| Compound | Symmetry | Theory | Remark | top zone-centre optical mode [cm^-1] | experiment |
|---|---|---|---|---|---|
| CdI2-type silicon disulfide | - | r²SCAN+D3(BJ) | without LO-TO splitting | 579 | SiS2 (bulk chain structure of edge-sharing tetrahedra, Ibam): highest zone-centre phonon 630 cm⁻¹ (Raman) |
| tetragonal MgBeSe₂ | I4̄2d | GGA-PBEsol | without LO-TO splitting | 508 | - |
| trigonal TiGe₂O₆ | P3̄1m | rigid-ion Morse (force field) | without LO-TO splitting | 893 | - |
| orthorhombic CaLaSi₂ | Cmcm | PET-OMAD-S (machine-learned potential) | without LO-TO splitting | 346 | - |